HSE06 hybrid DFT gives Cd<sub>2</sub>BiSbO<sub>6</sub> [R-3] (on the lattice of Zn2BiSbO6) a calculated min. direct gap of 3.515 eV. r2SCAN50+SOC gives RbYS<sub>2</sub> [P6<sub>3</sub>/mmc] a calculated min. direct gap of 6.621 eV. GW (G₀W₀@HSE06) predicts that Li<sub>2</sub>SiS<sub>3</sub> [Cmc2<sub>1</sub>] (at 2 GPa) has a calculated min. direct gap of 5.393 eV. DFT-LDA gives RbNaTe [P4/nmm] a calculated min. direct gap of 1.698 eV. HSE06 hybrid DFT gives TlAuI<sub>2</sub> [C2/m] (-0.5% uniaxial strain along [001]) a calculated min. direct gap of 2.957 eV. HSE06 hybrid DFT predicts that NaCaLuF<sub>6</sub> [P3] has a calculated min. direct gap of 9.826 eV. QSGW gives SrMg2Bi2 [I4/mmm] a calculated min. direct gap of 0.672 eV. r2SCAN meta-GGA gives ordered Ge<sub>0.5</sub>Si<sub>0.5</sub>O<sub>2</sub> [Cmmm] (on the lattice of SnSiO4) a calculated min. direct gap of 1.869 eV. HSE06 hybrid DFT gives MgCN<sub>2</sub> [R-3m] (-1% biaxial strain in the (11-20) plane) a calculated min. direct gap of 5.862 eV, a strain energy of 2.209 meV/atom and a mean in-plane stress σ<sub>∥</sub> (positive = tensile) of -3.068 GPa. DD-r2SCANH gives ZnCd4S2Se3 [R3m] (+1% biaxial strain in the (0001) plane) a calculated min. direct gap of 1.964 eV. HSE06 hybrid DFT predicts that In4GaP5 [I-4] has a calculated min. direct gap of 1.585 eV. In the lab, Ga0.2In0.8P (alloy, F-43m) shows a band gap of 1.54 eV (single crystal, 300 K, direct, absorption). revTPSS predicts that ZrSiC2 [P3m1] (at 5 GPa) has a calculated min. direct gap of 0.830 eV. r2SCAN+rVV10 predicts that Ga5Al3P8 [R3m] has a calculated min. direct gap of 2.114 eV. LC-ωPBE gives BaSrCdAs<sub>2</sub> [Cmc2<sub>1</sub>] (on the lattice of BaSrMgAs2) a calculated min. direct gap of 5.469 eV. HSE06 hybrid DFT gives Na2CdCl4 [Cmmm] a calculated min. direct gap of 5.384 eV. HSE06 hybrid DFT predicts that Sr<sub>2</sub>ScSbO<sub>6</sub> [I4/m] (+1.6% biaxial strain in the (110) plane) has a calculated min. direct gap of 5.438 eV. r2SCAN+D3(BJ) predicts that Sr<sub>2</sub>TlIO<sub>6</sub> [R3] has a calculated min. direct gap of 3.011 eV. revTPSS predicts that half-Heusler YNiSb (-3.6% biaxial strain in the (001) plane) has a calculated min. direct gap of 1.171 eV. QSGW predicts that LiGaSeS [I212121] (-1.5% biaxial strain in the (001) plane) has a calculated min. direct gap of 4.772 eV. r2SCAN meta-GGA gives Pb<sub>2</sub>MgSSe<sub>2</sub> [Imm2] a calculated min. direct gap of 1.465 eV. DD-RSH-CAM predicts that Li<sub>2</sub>GaBS<sub>4</sub> [I-4] has a calculated min. direct gap of 4.688 eV. HSE06 hybrid DFT gives Al<sub>2</sub>GaP<sub>3</sub> [P3m1] a calculated min. direct gap of 3.027 eV. HSE06 hybrid DFT gives ordered Cd<sub>0.25</sub>Zn<sub>0.75</sub>Se [P-4m2] a calculated min. direct gap of 2.007 eV. As measured, Cd0.25Zn0.75Se (alloy, F-43m) has a band gap of 2.46 eV (film, 15 K, photoluminescence). HSE06 hybrid DFT gives InAl3PSb3 [R3m] (on the lattice of GaAl3PSb3) a calculated min. direct gap of 1.142 eV.